DFT results

[MACE-MPA-0 (machine-learned potential)] VFeO4 (Cmmm, No. 65), at p = 15 GPa: volume = 9.7 Å³/atom [experimental value: VFeO4 (Cmcm) at ambient pressure: volume = 11.86 Å³/atom (diffraction)]
[GGA-PBE] double perovskite MoNiBa2O6 (Fm-3m, No. 225), at p = 4.5 GPa: volume = 12.9 Å³/atom [experimental value: MoNiBa2O6 (Fm-3m) at ambient pressure: volume = 13.03 Å³/atom (diffraction)]